Computed values

Y2Ti2Cu2O (#139); DFT-r2SCAN; computed band gap: 0.00 eV
Fe5Co4Al (#129); DFT-r2SCAN; computed band gap: 0.00 eV
LaY2BiTa2O12 (#15); DD-RSH-CAM with spin-orbit coupling; computed band gap: 4.22 eV
KY4CoNi2C9 (#31); DFT-r2SCAN; computed band gap: 0.00 eV
Cs2RbAgGe9 (P4); DFT-r2SCAN; computed band gap: 1.20 eV
GaAlTeO6 (#102); DFT-HSE06; computed band gap: 3.69 eV
Ba7SrPb4Ti4O24 (#215); DFT-HSE06; computed band gap: 3.01 eV
Li4Zn3Si2O8(O2) (#20); TASK; computed band gap: 3.20 eV
coesite (SiO2) (#15); GW (G0W0 from r2SCAN); computed band gap: 9.54 eV [observed: SiO2 (P3221): optical gap 9.65 eV (low-loss EELS onset)]
B2F4 (#14); DFT-HSE06; computed band gap: 6.77 eV
zincblende MgS; DD-r2SCANH; computed band gap: 5.69 eV
NaPaN2 (#166); DFT-HSE06; computed band gap: 3.50 eV
CsK3Ge9 (#107); r2SCANh; computed band gap: 1.85 eV